DFT results

Crystal & Symmetry & System & Method & Remark & Result & experimental value \\
\hline
monoclinic MoZrO$_5$ & Pm, #6 & ε$_{biax}$ = +2% in the (010) plane & PBE & - & hole conductivity effective mass (directional harmonic mean) 1.874 m_0 & - \\
MnNi3F8 & P2/m & -0.8% biaxial strain in the (001) plane & LDA+U & - & magnetic moment 0.25 μ_B/atom & - \\
cubic Ta$_3$HfC$_4$ & Pm$\bar{3}$m, #221 & 2.5 GPa & PBE & - & lattice constant a 4.504 angstrom; mass density 13.98 g/cm3; mean nearest-neighbour distance 2.252 angstrom; shortest center-to-vertex distance in the C coordination polyhedron 2.252 angstrom; largest C–ligand distance in the first coordination shell 2.252 angstrom; ΔV/V$_0$ -0.804 % & - \\
rhombohedral ZnSnO$_2$ & R$\bar{3}$m, #166 & 12 GPa & PBEsol & - & lattice constant a 3.106 angstrom; length of lattice vector c 16.66 angstrom; mass density 7.731 g/cm3; mean nearest-neighbour distance 2.192 angstrom; mean distance between the tin site and the 6 closest atoms 2.454 angstrom & - \\
hexagonal CuSrN & P6$_3$/mmc, #194 & - & PBEsol & - & Voigt–Reuss–Hill shear modulus 50.34 GPa; VRH Young's modulus 128.7 GPa; C$_{11}$ 174.1 GPa; C$_{12}$ 76.86 GPa; C$_{13}$ 57.21 GPa; C$_{33}$ 146.5 GPa & - \\
monoclinic CuLaSTe & P2$_1$/c, #14 & ε$_{biax}$ = +1.5% in the (010) plane & r2SCAN & - & average volume per atom 24.2 Å³/atom & unstrained CuLaSTe (P21/c): volume = 23.46 Å³/atom (153 K, diffraction) \\
Hf2Zr3CN4 & R-3m & -1% biaxial strain in the (0001) plane & r2SCAN & - & lattice constant a 3.209 angstrom; length of lattice vector c 40.00 angstrom; mass density 9.758 g/cm3; mean nearest-neighbour distance 2.276 angstrom; shortest center-to-vertex distance in the N coordination polyhedron 2.275 angstrom; largest N–ligand distance in the first coordination shell 2.298 angstrom & - \\
TiO2(B) & C2/m & +3.6% uniaxial strain along [010], other dimensions held & LDA & - & hole conductivity effective mass (directional harmonic mean) 3.495 m_0; strain energy 15.48 meV per atom; uniaxial stress σ (positive in tension) 11.46 GPa & unstrained TiO2 (anatase, I41/amd): hole mass = 0.8 m_e (298 K) \\
ZrNb4AlN6 & P3m1 & - & PBEsol & - & average volume per atom 10.4 Å³/atom & - \\
cubic AgNiAu$_2$ & F$\bar{4}$3m, #216 & 10 GPa & EAM (force field) & - & average volume per atom 14.7 Å³/atom & - \\
CaHBr & P63/mmc & - & PET-OMAD-S (machine-learned potential) & - & formation energy -1.39 eV per atom & - \\
orthorhombic Ti$_3$CaBa$_2$O$_9$ & Cmmm, #65 & sheared by +2.4% between the [001] and [100] axes & HSE06+D3(BJ)-ATM & - & computed band gap 3.24 eV & - \\
monoclinic NbLaBa$_2$O$_6$ & C2/m, #12 & biaxially strained by +1.5% in the (010) plane, cell otherwise fixed & r2SCAN & - & computed E$_g$ (direct) 3.607 eV & - \\
cubic In$_3$La & Pm$\bar{3}$m, #221 & - & PET-OMat-S (machine-learned potential) & - & average volume per atom 27.6 Å³/atom & - \\
tetragonal WNbO$_4$ & I$\bar{4}$m2, #119 & - & r2SCAN & - & computed band gap 0.00 eV & - \\
rock-salt BaS & Fm-3m & - & PBEsol & without LO-TO splitting & maximum zone-center phonon frequency (no LO-TO splitting) 148 cm-1 & highest zone-centre phonon = 150 cm⁻¹ (infrared reflection TO mode) \\
hexagonal SnC & P6$_3$mc, #186 & biaxially strained by +3% in the (0001) plane, cell otherwise fixed & LDA & - & hole conductivity effective mass (directional harmonic mean) 0.169 m_0 & - \\
2H-WSe$_2$ & - & - & rev-vdW-DF2 & - & lattice constant a 3.302 angstrom; length of lattice vector c 13.11 angstrom; mass density 9.172 g/cm3; mean nearest-neighbour distance 2.544 angstrom & a = 3.282, c = 12.937 Å (2H), density = 9.4 g/cm³ (2H) \\
orthorhombic PtCoFe$_2$B$_2$ & Pma2, #28 & - & r2SCAN+rVV10 & - & magnetic moment 1.04 μ_B/atom & - \\
Ta2MoHg & Fm-3m & - & LDA & - & average volume per atom 17.0 Å³/atom & - \\
PbCl2-type SnCl$_2$ & - & ε$_{biax}$ = +1.5% in the (100) plane & rev-vdW-DF2 & - & computed band gap 3.05 eV & unstrained SnCl2 (Pnma): band gap = 3.9 eV (300 K, diffuse reflectance) \\
rhombohedral GaIn$_2$BiO$_6$ & R3, #146 & - & MACE-MPA-0 (machine-learned potential) & without LO-TO splitting & maximum zone-center phonon frequency (no LO-TO splitting) 574 cm-1 & - \\
orthorhombic TiFe$_2$O$_5$ & Cmc2$_1$, #36 & - & PBE & - & computed E$_g$ (direct) 0.664 eV & TiFe2O5 (alloy, Cmcm): smallest direct gap = 2.16 eV (diffuse reflectance) \\
monoclinic RuSnBa$_2$O$_6$ & C2/m, #12 & - & PBE & - & formation energy -1.87 eV per atom & - \\